DFT results

formula, symmetry, case, functional, remark, result, experiment
tetragonal CsRbMnHgF6, P4_2/mmc, -, PBE+U, -, atomic volume 18.0 Å3/atom, -
Sr2PtSeO6, C2/m, -, GW (G0W0@PBE), -, calculated direct band gap 4.178 eV, -
tetragonal Pb3Sn2S7, I4/mmm, -, PET-OMat-S (machine-learned potential), -, atomic volume 25.3 Å3/atom, -
C, Fd-3m, -0.5% biaxial strain in the (001) plane, HSE06+D4, -, calculated Eg 5.21 eV, "unstrained C (diamond, Fd-3m): band gap = 5.47 eV (300 K)"
FeCoB2, I-4m2, -, GGA-PBE, -, DOS within ~0.2 eV of EF 0.509 states/eV per atom; DOS spin polarization near EF -47.26 %; maximum local spin moment 1.578 μB, -
tetragonal Mg6N2PSb, P4/mmm, [110] axis strained uniaxially by -2.4%, SevenNet-0 (machine-learned potential), -, atomic volume 15.5 Å3/atom, -
tetragonal RbTcO4, I4_1/a, under an applied pressure of 3 GPa, r²SCAN, doubtful, hole effective mass (harmonic mean over directions) 4.169 m_0, -
rhombohedral GeTe, -, -, GGA-PBEsol, -, calculated Eg 0.39 eV, optical gap = 0.5 eV
rutile GeO2, P4_2/mnm, "(001)-plane biaxial strain: +2%, cell clamped out of plane", revTPSS, -, E_strain 1.331 meV per atom; mean in-plane stress (negative in compression) 8.688 GPa, -
Cu, Fm-3m, -, GFN1-xTB (tight binding), -, atomic volume 14.0 Å3/atom, "volume = 11.49 Å³/atom (180 K, diffraction)"
Zn2HgS3, P3m1, -, Stillinger-Weber (force field), -, lowest optical phonon frequency at Γ (imaginary shown as negative) 33.43 cm⁻¹, -
trigonal K3ClI2, P-3m1, +2.4% isotropic strain within the (11-20) plane, r²SCAN, -, (11-20) out-of-plane strain -1.831 %, -
monoclinic WMo3S5Se3, Pm, [010] axis strained uniaxially by +3%, PBE+D3(BJ), -, static k value 13.4, -
tetragonal ordered Mg0.5Cd0.5Te, P-4m2, [001] axis strained uniaxially by +1.2%, GGA-PBE, doubtful: it includes the strain energy of another functional's geometry, E_strain -0.499 meV per atom, -
In3AlN4, Pm, -, GW (G0W0@PBE), -, calculated Eg 0.92 eV, -
cubic ordered Al0.75Ga0.25P, P-43m, [001] axis strained uniaxially by -1.5%, GGA-PBEsol, -, static k value 11.0, -
tetragonal Fe8Co7Ni, P4/mmm, under an applied pressure of 9 GPa, GGA-PBE, doubtful, DOS within ~0.4 eV of EF 0.828 states/eV per atom; DOS spin polarization near EF -59.23 %, -
Ba2SrTi3O9, Cmmm, "+2% biaxial strain in the (001) plane, other dimensions held", r²SCAN, -, mean in-plane stress (negative in compression) 7.737 GPa, -
MgCd5S6, Cm, -, GGA-PBE, -, calculated direct band gap 1.401 eV, -
cubic HfN, Fm-3m, lattice parameters set to InN values, PW91, without LO-TO splitting, highest Γ-point phonon frequency 379 cm⁻¹, -
zinc-blende AlAs, F-43m, -, CHGNet 0.3.0 (machine-learned potential), -, atomic volume 23.6 Å3/atom, volume = 22.67 Å³/atom (diffraction)
monoclinic Ge2SiC, Cm, "under uniaxial strain of +4.5% in the [001] direction, other dimensions fixed", PET-MAD-S 1.6 (machine-learned potential), -, E_strain 21.97 meV per atom; applied uniaxial stress (σ > 0 for tension) 9.245 GPa, -
trigonal Ge7Si5, P3m1, "(10-10)-plane biaxial strain: +3%, cell clamped out of plane", Tersoff (force field), -, E_strain 23.43 meV per atom; mean in-plane stress (negative in compression) 5.451 GPa, -
GaBNP, P3m1, on the lattice of AlBNP, WC, -, calculated Eg 0.54 eV, -
monoclinic ordered Si0.25Ge0.75O2, C2/m, -, GGA-PBE, -, calculated density 5.540 g cm⁻³; average distance from each atom to its closest neighbor 1.847 Å; a-axis length 8.837 Å; length of lattice vector b 5.722 Å; unit cell dimension c 4.434 Å; lattice parameter β (conventional cell) 90.15 °, -
TaNbMo2Al12, Pmmm, -, PET-OMat-S (machine-learned potential), -, atomic volume 15.6 Å3/atom, -
monoclinic ordered Hf0.5Zr0.5O2, P2_1/m, under +4.5% shear between [100] and [010], GGA-PBE, -, electron effective mass m* 0.92 m_0, -
tetragonal GeZnO2, P4mm, -, rVV10, -, atomic volume 15.2 Å3/atom, -
monoclinic RuO4, C2/c, -0.75% isotropic strain within the (100) plane, rev-vdW-DF2, -, E_strain 0.388 meV per atom; mean in-plane stress (negative in compression) -0.205 GPa, -
tetragonal LiGaO2, P4/mmm, [001] axis strained uniaxially by -0.8%, GW (G0W0@PBEsol), -, calculated Eg 3.73 eV, "unstrained LiGaO2 (orthorhombic, Pna21): band gap = 5.6 eV"
cubic Cs2InCoF6, Fm-3m, -, GGA-PBEsol, -, average distance from each atom to its closest neighbor 2.280 Å; mean distance between the indium site and the 6 closest atoms 2.326 Å, -
beta-NaFeO2-type MgSiN2, -, under +4.5% shear between [010] and [001], LDA, -, electron effective mass m* 0.38 m_0, -